Calculated properties

RbH₂OF (Pnma)
functional: HSE06
calculated Eg (direct): 7.353 eV

yttrium iodide (YI₃) (R3̄)
functional: HSE06+D3
calculated Eg (direct): 4.078 eV

GeS (P3m1), sheet, 1 layer
functional: r2SCAN+rVV10
calculated Eg (direct): 3.056 eV
lab value: bulk GeS (Pnma): smallest direct gap = 1.7 eV (single crystal, 20 K, photoreflectance)

SnZnTe₂ (P6₃mc)
functional: HISS
calculated Eg (direct): 0.947 eV

La2PdO2 (I4/mmm), (100) surface, 7.9 Å film
functional: HSE06
calculated Eg (direct): 0.653 eV

W3MoS7Se (Pm)
functional: rev-vdW-DF2
calculated Eg (direct): 1.530 eV

hafnium germanate (HfGeO₄) (P2₁2₁2), (001) surface plane, t_film = 11.0 Å
functional: HSE06
calculated Eg (direct): 3.407 eV

MgBe₂Se₃ (Cc)
functional: HSE06
calculated Eg (direct): 3.832 eV

ordered FrBr₀.₈I₀.₂(100) surface (Immm), t_film = 7.9 Å
functional: TASK
remark: doubtful: the result may have an error that comes from the set-up or the analysis
calculated Eg (direct): 5.307 eV

ordered SnS₀.₂Se₀.₈(100) surface (I4/mmm), t_film = 8.4 Å
functional: LDA
calculated Eg (direct): 0.710 eV

Sb₂SSeI₂ (Pm), two-dimensional crystal, 3L
functional: HSE06+D3(BJ)
calculated Eg (direct): 1.744 eV
harmonic mean of the directional hole effective masses: 1.100 mₑ

K3BP2 (C2/c), (110) surface, 6.2 Å film
functional: PBEsol
calculated Eg (direct): 1.539 eV

Pb₄SnS₅(100) surface (I4/m), t_film = 13.9 Å
functional: PBEsol
calculated Eg (direct): 0.157 eV

Li2GeF6 (P42/mnm)
functional: HSE06
calculated Eg (direct): 8.804 eV

Ga₃Al₂N₂P₃(100) surface (I4̄m2), t_film = 5.4 Å
functional: HSE06
remark: doubtful: the cells may differ in a second way, such as a distortion that only some of them made, so their differences needn't come from the stated change
calculated Eg (direct): 0.668 eV

Sr₂Zn₃O₅ (Immm)
functional: HSE12s
calculated Eg (direct): 2.848 eV
harmonic mean of the directional hole effective masses: 1.241 mₑ

ordered Cd₀.₈Hg₀.₂Te (Cm)
functional: HSE06
calculated Eg (direct): 1.142 eV
lab value: Cd0.8Hg0.2Te (alloy, F-43m): band gap = 1.05 eV (300 K, optical transmission)

Ag₂CdGeSe₂Te₂(110) surface (Fmm2), t_film = 15.3 Å
functional: LDA
calculated Eg (direct): 0.780 eV

InAlAsSb(100) surface (Pmn2₁), t_film = 10.8 Å
functional: HSE06
calculated Eg (direct): 1.781 eV

RhNbO₄, slab model of the (001) surface, thickness ≈ 13 Å, indices referred to the ordered cell, S substituted for the outermost O
functional: HSE06
calculated Eg (direct): 1.338 eV

alpha-zirconium diiodide, two-dimensional crystal, 2L
functional: r2SCAN+D3(BJ)
calculated Eg (direct): 0.528 eV
lab value: bulk ZrI2 (α (β-MoTe2 type), P21/m): band gap = 0.1 eV (approximate, electrical)

cesium hexabromotungstate(IV) (Cs₂WBr₆) (Fm3̄m), (110) surface plane, t_film = 11.2 Å
functional: HSE06
remark: doubtful
calculated Eg (direct): 0.599 eV

tin monoxide (SnO) (P2₁2₁2₁), (010) surface plane, t_film = 13.6 Å
functional: HSE06
calculated Eg (direct): 1.768 eV
lab value: bulk SnO (P4/nmm): smallest direct gap = 2.5 eV

Y₂LuScO₆(010) surface (P2₁/c), t_film = 8.2 Å
functional: PBEsol
calculated Eg (direct): 3.325 eV

lithium scandium tetrafluoride (LiScF₄) (I4₁/a), (001) surface plane, t_film = 10.0 Å
functional: r²SCAN
calculated Eg (direct): 6.720 eV

InGaSb2 (I-42d), (110) surface, 8.9 Å film
functional: WC
calculated Eg (direct): 0.940 eV
lab value: bulk Ga0.5In0.5Sb (alloy, F-43m): band gap = 0.34 eV

Ca₂HfPbO₆(010) surface (P2₁/c), t_film = 8.7 Å
functional: HISS
calculated Eg (direct): 3.925 eV

Sc₂Ge₂Se₅(010) surface (Cm), t_film = 10.9 Å
functional: HSE06
calculated Eg (direct): 2.192 eV

MgZn₂S₂Te(100) surface (Imm2), t_film = 10.0 Å
functional: HSE06
calculated Eg (direct): 2.543 eV

Cs2PdS2 (Immm), (010) surface, 11.0 Å film
functional: r²SCAN
calculated Eg (direct): 0.862 eV

WSSe (Pnnm), two-dimensional crystal, 2L
functional: mTASK
calculated Eg (direct): 1.889 eV
lab value: WSSe (alloy, P63/mmc): optical gap = 1.77 eV (1 layer, micro-photoluminescence peak)

BaMg₂Zn₂Ge₂(112̄0) surface (R3̄m), t_film = 4.5 Å
functional: HISS
calculated Eg (direct): 0.766 eV